Calculated properties

- CsAgO2 in C2/c: AM05 V/N 25 Å3/atom
- YRhSi in P4/nmm: HSE06 V/N 19 Å3/atom
- YPtAl in P-62m: TM V/N 19 Å3/atom
- W2Ti2S7Se in P3m1, biaxial ε∥ = -1.5%, (0001) plane: r2SCAN+D3(BJ) V/N 18 Å3/atom
- CaPbS2 in C2/m: PET-OMAD-S (machine-learned potential) V/N 24 Å3/atom
- Rb2TlI3 in Immm, biaxial ε∥ = +1.5%, (001) plane: LDA V/N 43 Å3/atom
- BaCa2Bi2 in P-3m1: PBEsol V/N 39 Å3/atom
- CaNi2Sn2O7 in I4/mmm: optPBE-vdW (remark: not the ground state) V/N 12 Å3/atom
- ZrAs2O6F2 in P-3m1, under 6 GPa pressure: LDA V/N 12 Å3/atom
- GaAl6BN8 in P-4m2, biaxial ε∥ = -1%, (001) plane: PET-OMat-S (machine-learned potential) V/N 10 Å3/atom
- PdCuPO in P4/nmm: PBEsol V/N 15 Å3/atom
- ZnCo3Ge2 in P6/mmm: LDA V/N 13 Å3/atom
- LuSBr in Pmmn: rVV10 V/N 28 Å3/atom
- ZrRhPdCu in Pmmm: PBEsol V/N 15 Å3/atom
- TiSi4C5 in P3m1: GFN1-xTB (tight binding) V/N 11 Å3/atom
- Ba2SrP2O6 in C2/m: SevenNet-0 (machine-learned potential) V/N 17 Å3/atom
- Li2HgBr4 in I-42m: r2SCAN+D4 V/N 29 Å3/atom
- B1 zinc oxide: vdW-DF3-opt2 V/N 10 Å3/atom [experiment: ZnO (P63mc): volume 11.90 Å³/atom (293 K, diffraction)]
- Hf3Mn2In in Cmmm: LDA V/N 17 Å3/atom
- PrPdSn in P-62m: r²SCAN V/N 23 Å3/atom [experiment: PrPdSn (Pnma): volume 23.26 Å³/atom (diffraction)]
- Hg4SSeTe2 in R-3m, at 1.5 GPa: PET-MAD-S 1.6 (machine-learned potential) V/N 25 Å3/atom
- Sc2GaAlN4 in P4/mmm: r²SCAN V/N 10 Å3/atom
- Ag2RhO2F in P-3m1: SevenNet-0 (machine-learned potential) V/N 13 Å3/atom
- ordered ScSb0.2P0.8 in Immm: HSE06 V/N 20 Å3/atom